Computed values

At the HSE level, W2O5 (#65) shows a calculated electronic band gap of 0.0 eV.
According to HSE, wurtzite-stannite Cu2CdGeS4 (Pmn21) has a calculated electronic band gap of 1.7 eV. As measured, Cu2CdGeS4 (Pmn21) has a band gap of 2.05 eV (orthorhombic wurtzite-like, quoted from earlier experiment).